Computed values

LiRbTe2Zn (I-4m2, tetragonal), lattice parameters set to KLiZnTe2 values
functional: PBEsol
elastic constant C33: 42.33 GPa
elastic constant C44: 13.69 GPa
Poisson's ratio (Hill average): 0.267
longitudinal speed of sound in a polycrystal: 3.131 km/s
transverse speed of sound in a polycrystal: 1.767 km/s
elastic Debye temperature: 193.5 K

B2H12N2Si2 (P2_1/c, monoclinic)
functional: optB88-vdW
hole mass (harmonic mean over directions): 2.502 m_e

Al3BN6Sc2 (R3, rhombohedral), lattice parameters set to Ga2Al3BN6 values
functional: HSE12s
computed band gap: 4.89 eV

AgCa2S4Sc (P2/m, monoclinic), uniaxial strain ∥ [100]: +1.2%
functional: HSE06
computed smallest direct gap: 2.106 eV
hole mass (harmonic mean over directions): 0.574 m_e
energy relative to the unstrained cell: 0.860 meV/atom
uniaxial stress, positive in tension: 1.173 GPa

cubic O3SrV, +4.5% [110]/[001] shear strain
functional: LDA
remark: doubtful: the k-mesh, or the interpolation on it, may be too coarse
spin polarisation near the Fermi level: 10.17 %
largest spin moment on one atom: 0.276 μB

Cu2GeO4 (C2/c, monoclinic), (110) plane strained biaxially by -0.5%
functional: PBEsol+DMFT
largest lasting moment of a d shell in the paramagnet: 0.858 μB
largest instantaneous moment of a d shell: 0.940 μB

BiFe2O8Sb (Immm, orthorhombic)
functional: LDA
density of states within about 0.4 eV of the Fermi level: 0.427 states/eV per atom
largest spin moment on one atom: 3.679 μB

KLa2O4Rb (P-6m2, hexagonal)
functional: PBEsol
remark: without LO-TO splitting
highest zone-center phonon frequency: 431 cm⁻¹

Co3Ge2Si2Zr (Pm, monoclinic)
functional: r2SCAN+rVV10
formation energy: -0.22 eV per atom

Ge2Sb2Se5 (P-3m1), +1% uniaxial strain along [1-100], other dimensions held
functional: rev-vdW-DF2
mean distance to the nearest neighbour: 2.777 Å
shortest distance from Ge to its first shell of neighbours: 2.649 Å
longest distance from Ge to its first shell of neighbours: 2.843 Å

stannite-type CuInMn2Se4, uniaxial strain ∥ [110]: +1%
functional: HSE06
computed band gap: 1.87 eV

Rh8V (I4/mmm, tetragonal)
functional: LDA
remark: doubtful: it includes the strain energy of another functional's geometry
formation energy: -0.16 eV per atom

hcp magnesium metal, (0001) plane strained biaxially by +2%
functional: EAM (force field)
lowest optical phonon at the zone centre (negative if imaginary): 156.6 cm⁻¹

Ag3Ga2LaO6 (C2/m, monoclinic)
functional: r2SCAN
computed smallest direct gap: 1.397 eV

CrPt6Bi (P4/mmm)
functional: PBEsol
volume: 15.9 Å³ per atom

AgLiWO4 (I-4), on the lattice of NaLiWO4
functional: GW (G0W0@HSE06)
computed smallest direct gap: 5.934 eV

C6Si2Ta3W (P3m1, trigonal)
functional: r2SCAN+rVV10
remark: doubtful: it includes the strain energy of another functional's geometry
formation energy: 0.06 eV per atom

C2Ga2VZr3 (P-3m1, trigonal)
functional: PET-OMat-S (machine-learned potential)
remark: without LO-TO splitting
highest zone-center phonon frequency: 594 cm⁻¹

Cu2LiY2 (P4/mbm, tetragonal), 4 GPa
functional: r2SCAN
change in volume: -6.110 %

Cu3Ni5 (R-3m, rhombohedral)
functional: r2SCAN
remark: doubtful
spin polarisation near the Fermi level: -65.49 %

Bi4SSeTe4 (R3m, rhombohedral), +2% [11-20] uniaxial strain, lateral dimensions fixed
functional: HSE06
computed smallest direct gap: 0.471 eV

NiNb2O6 (P-421m)
functional: HSE06
computed band gap: 4.01 eV
expt.: NiNb2O6 (columbite-type orthorhombic, Pbcn): band gap = 2.2 eV

zinc germanium nitride (R3m, rhombohedral)
functional: PET-OMAD-S (machine-learned potential)
volume: 11.5 Å³ per atom
expt.: ZnGeN2 (Pna21): volume = 11.40 Å³/atom (diffraction)

corundum-type titanium sesquioxide, +3% [1-100] uniaxial strain, lateral dimensions fixed
functional: r2SCAN
density of states within about 0.2 eV of the Fermi level: 0.392 states/eV per atom
energy relative to the unstrained cell: 9.234 meV/atom
uniaxial stress, positive in tension: 9.895 GPa